{"formula": "Sr3BrCl2F3", "sg": "Pmmn", "xc": "DFT-PBE", "calculated least direct gap [eV]": 5.54}
{"formula": "Rb2SiBrF5", "sg": "P4/nmm", "xc": "r²SCAN+rVV10", "density [g/cm³]": 3.36, "cohesive energy [eV/atom]": 4.47}
{"formula": "ordered Hg0.5Cd0.5Te", "sg": "I-42d", "xc": "r²SCAN+rVV10", "bulk modulus [GPa]": 43}
{"formula": "IrCuF6", "sg": "P-1", "xc": "DFT (r2SCAN)", "formation energy [eV/atom]": -1.73}
{"formula": "Cu2LuGdSe4", "sg": "P2/m", "xc": "r²SCAN+rVV10", "net magnetic moment [μB/atom]": 0.00}
{"formula": "Ba3Lu2O5Se", "sg": "P4/mmm", "xc": "hybrid DFT (HSE06)", "calculated band gap [eV]": 3.62}
{"formula": "YbY2O4Cl", "sg": "P4/mmm", "xc": "DFT (r2SCAN)", "density [g/cm³]": 5.67, "energy above competing phases [meV/atom]": 188, "cohesive energy [eV/atom]": 6.26}
{"formula": "CsScSe2O6", "sg": "P63mc", "xc": "r²SCAN+rVV10", "volume [Å³/atom]": 17.9, "observed": "CsScSe2O6 (Pnma): volume = 17.12 Å³/atom (298 K, diffraction)"}
{"formula": "CuK4O4", "sg": "I-4", "xc": "DFT (r2SCAN)", "net magnetic moment [μB/atom]": 0.00}
{"formula": "spinel Rh2MgO4", "xc": "r²SCAN+U", "net magnetic moment [μB/atom]": 0.00}
{"formula": "CuAgI2", "sg": "P-4m2", "xc": "r²SCAN+rVV10", "volume [Å³/atom]": 30.4}
{"formula": "VFePb2O6", "sg": "P4mm", "xc": "r²SCAN+U", "volume [Å³/atom]": 13.2}
{"formula": "MnCoY2O6", "sg": "P21/c", "xc": "DFT (r2SCAN)", "formation energy [eV/atom]": -2.85}
{"formula": "trüstedtite (Ni3Se4)", "xc": "DFT (r2SCAN)", "volume [Å³/atom]": 17.6, "observed": "Ni3Se4 (C2/m): volume = 16.79 Å³/atom (diffraction)"}
{"formula": "Ta2CrO6", "sg": "P21/c", "xc": "r²SCAN+U", "density [g/cm³]": 8.09, "energy above competing phases [meV/atom]": 22}
{"formula": "Os2BaO6", "sg": "Amm2", "xc": "DFT (r2SCAN)", "volume [Å³/atom]": 13.8}
{"formula": "CaGeN", "sg": "P4/nmm", "xc": "DFT (r2SCAN)", "bulk modulus [GPa]": 89}
{"formula": "IrMgSr2O6", "sg": "C2/m", "xc": "DFT (r2SCAN)", "net magnetic moment [μB/atom]": 0.00}
{"formula": "Mg2Lu5Li5O12", "sg": "F222", "xc": "DFT (r2SCAN)", "electronic permittivity by r2SCAN": 3.63}
{"formula": "AuBaI3", "sg": "P4/nmm", "xc": "hybrid DFT (HSE06)", "net magnetic moment [μB/atom]": 0.00}
{"formula": "ordered K1.5Na0.5S", "sg": "Ibam", "case": "pair: K Na", "xc": "a learned potential, in random cells that it relaxed and DFT didn't", "ordering energy by a learned potential [meV per atom]": 5}
{"formula": "Co2BaRaO6", "sg": "Pmc21", "xc": "DFT (r2SCAN)", "formation energy [eV/atom]": -1.89}
{"formula": "FeCaN2", "sg": "Pna21", "xc": "DFT (r2SCAN)", "net magnetic moment [μB/atom]": 0.00}
{"formula": "TlPbO2Cl", "sg": "P21/m", "xc": "hybrid DFT (HSE06)", "net magnetic moment [μB/atom]": 0.00}